{"formula": "BeReB", "sg": "Pnma", "xc": "PBE", "density [g/cm³]": 12.40, "decomposition energy (negative if stable) [meV per atom]": 73, "atomization energy per atom [eV per atom]": 6.27, "N(EF) [per eV per atom]": 0.10}
{"formula": "wurtzite CuCl", "sg": "P63mc", "xc": "r2SCAN", "formation enthalpy [eV per atom]": -0.55, "measured": "CuCl (F-43m): formation enthalpy = -137.2 kJ/mol"}
{"formula": "tungsten dichloride dioxide", "sg": "Fmm2", "xc": "r²SCAN+rVV10", "atomic volume [Å3/atom]": 20.6}
{"formula": "VUB4", "sg": "Pbam", "xc": "r2SCAN", "formation enthalpy [eV per atom]": -0.69}
{"formula": "CuAgB2S4", "sg": "I-4", "xc": "DD-r²SCANH with spin-orbit coupling", "calculated band-gap energy [eV]": 2.98}
{"formula": "GaYBa2O5", "sg": "Imma", "xc": "HSE06", "calculated smallest direct band-gap energy Eg,dir [eV]": 4.42}
{"formula": "BiAg3S3", "sg": "R-3", "xc": "HSE06", "calculated smallest direct band-gap energy Eg,dir [eV]": 1.96}
{"formula": "D019 InTi3", "xc": "PBE", "atomic volume [Å3/atom]": 18.2}
{"formula": "FrCs3Cl4", "sg": "Pm-3m", "xc": "r²SCAN+rVV10", "net magnetization [μB/atom]": 0.00}
{"formula": "InVF3", "sg": "Pm-3m", "case": "element: V", "xc": "r²SCAN+U+V (U and V by linear response)", "maximum local magnetic moment (r2SCAN+U+V) [μB]": 2.32}
{"formula": "Rb2CoCrS4", "sg": "C2", "xc": "r2SCAN", "formation enthalpy [eV per atom]": -1.03}
{"formula": "strontium orthogermanate", "sg": "P2_1/m", "xc": "PBE", "density [g/cm³]": 4.48, "decomposition energy (negative if stable) [meV per atom]": 25, "atomization energy per atom [eV per atom]": 5.25}
{"formula": "Ag2SrSiS4", "sg": "I222", "xc": "r²SCAN+rVV10", "formation enthalpy [eV per atom]": -1.02}
{"formula": "ordered Ba0.5Ca0.5HgO2", "sg": "R-3m", "xc": "HSEsol", "atomic volume [Å3/atom]": 19.8}
{"formula": "NaNdC2O6", "sg": "Pmc2_1", "xc": "PBE", "remark": "4f moments left out", "net magnetization [μB/atom]": 0.00}
{"formula": "zinc metaborate", "sg": "I-4", "xc": "GW (G₀W₀@r²SCAN)", "calculated band-gap energy [eV]": 8.19}
{"formula": "Ba3O5C", "sg": "C2/m", "xc": "r2SCAN", "calculated band-gap energy [eV]": 4.08}
{"formula": "CdSi5P5Cl2", "sg": "P3m1", "xc": "r²SCAN+rVV10", "bulk elastic modulus [GPa]": 38}
{"formula": "zirconium nitride chloride", "sg": "P2_13", "xc": "HSE06", "calculated smallest direct band-gap energy Eg,dir [eV]": 4.08, "measured": "ZrNCl (R-3m): smallest direct gap = 3.4 eV (at an unstated temperature, by optical absorption)"}
{"formula": "MoNiSi", "sg": "Imma", "xc": "r2SCAN", "bulk elastic modulus [GPa]": 267}
{"formula": "AlCoO3", "sg": "C2/m", "xc": "r²SCAN+U", "atomic volume [Å3/atom]": 9.3}
{"formula": "CoFeTaGe", "sg": "F-43m", "xc": "a learned potential, which relaxed it where DFT didn't", "V (MLIP-relaxed) [Å3/atom]": 12.89, "formation energy E_f from a purely MLIP-based relaxation [eV per atom]": -0.211, "MLIP hull distance at the MLIP-optimized geometry [meV per atom]": 145}
{"formula": "MnCoTeO6", "sg": "P4_2nm", "xc": "r²SCAN+U", "atomic volume [Å3/atom]": 10.4}
{"formula": "MnThP", "sg": "Pnma", "xc": "r2SCAN", "maximum local magnetic moment [μB]": 3.37, "magnetic polarization J [T]": 0.61, "spin polarization ratio at the Fermi energy (absolute value) [%]": 26, "magnetic energy difference ΔE = E_other − EFM (lowest-energy other order) [meV per magnetic atom]": 21}
{"formula": "ZnNi2TiSb2", "sg": "R3m", "xc": "r2SCAN", "density [g/cm³]": 7.66, "decomposition energy (negative if stable) [meV per atom]": 10, "atomization energy per atom [eV per atom]": 3.89, "N(EF) [per eV per atom]": 0.15}
{"formula": "Fe8Co3ZnO16", "sg": "P1", "xc": "r²SCAN+U", "net magnetization [μB/atom]": 0.46}
{"formula": "iron(III) tantalate", "sg": "P2/c", "xc": "r2SCAN", "maximum local magnetic moment [μB]": 3.91, "magnetic polarization J [T]": 0.00, "measured": "FeTaO4 (P42/mnm): ordered moment = 2.96 μB (for Fe, 77 K)"}
{"formula": "Zn2BaAs2", "sg": "P-3m1", "xc": "PBE", "formation enthalpy [eV per atom]": -0.66}
{"formula": "LuHfTi2Ge2", "sg": "P4/nmm", "xc": "r2SCAN", "maximum local magnetic moment [μB]": 0.86, "magnetic polarization J [T]": 0.28, "spin polarization ratio at the Fermi energy (absolute value) [%]": 15, "magnetic energy difference ΔE = E_other − EFM (lowest-energy other order) [meV per magnetic atom]": 22}
{"formula": "WVN2", "sg": "Pbcm", "xc": "r2SCAN", "formation enthalpy [eV per atom]": -0.80}
{"formula": "NiFeO5P", "sg": "C2/c", "xc": "HSE06", "maximum local magnetic moment [μB]": 4.02, "magnetic polarization J [T]": 0.00, "magnetic energy difference ΔE = E_other − EFM (lowest-energy other order) [meV per magnetic atom]": -59}
{"formula": "NiY2Si2", "sg": "Cmcm", "xc": "r2SCAN", "maximum local magnetic moment [μB]": 0.06, "magnetic polarization J [T]": 0.03, "spin polarization ratio at the Fermi energy (absolute value) [%]": 1, "magnetic energy difference ΔE = E_other − EFM (lowest-energy other order) [meV per magnetic atom]": 1}